DFT results

Compound; Space group; System; Method; Volume [Å³/atom]; measured
ordered Al0.75Ga0.25Te; I422; at 1.5 GPa; LDA; 25; -
C3Hf2Zr; P2_1/m; -; PBEsol; 12; -
CuAl7; C2/m; -1.2% biaxial strain in the (001) plane; r2SCAN; 15; -
In3Lu; Pm-3m; -; PBE+D3; 24; volume = 23.59 Å³/atom (diffraction)
Ge2PbSi7; R3m; -; PET-OMat-S (machine-learned potential); 23; -
hcp Cd; -; at 2 GPa; SCAN; 21; Cd (P63/mmc) at ambient pressure: volume = 21.59 Å³/atom (diffraction)
ordered Ta0.5Nb0.5Ru3; P4/mmm; +1.5% biaxial strain in the (100) plane; PBEsol; 14; -
ordered NiGe0.25Si0.75; R3; -; MACE-MPA-0 (machine-learned potential); 12; -
BiO3Ti; Pm-3m; at 4 GPa; r2SCAN; 12; -
rock-salt NSc; Fm-3m; -; PBE; 11; volume = 11.39 Å³/atom (diffraction)
ordered Cs0.5Rb0.5SrCl3; Amm2; +1% biaxial strain in the (001) plane; PBE; 35; -
Co5IrTa2; Amm2; -3.6% biaxial strain in the (010) plane; PBEsol; 12; -
B2 TiRh; Pm-3m; -; SCAN; 15; TiRh (P4/mmm): volume = 14.95 Å³/atom (diffraction)
Ge6Mn20Nd3; Fm-3m; -; PBE; 15; -
ClMgNiP; I-4m2; -; MACE-MPA-0 (machine-learned potential); 18; -
Nb2O5; Pmmn; -1% uniaxial strain along [001]; PBEsol; 14; unstrained Nb2O5 (C2/c): volume = 11.91 Å³/atom (diffraction)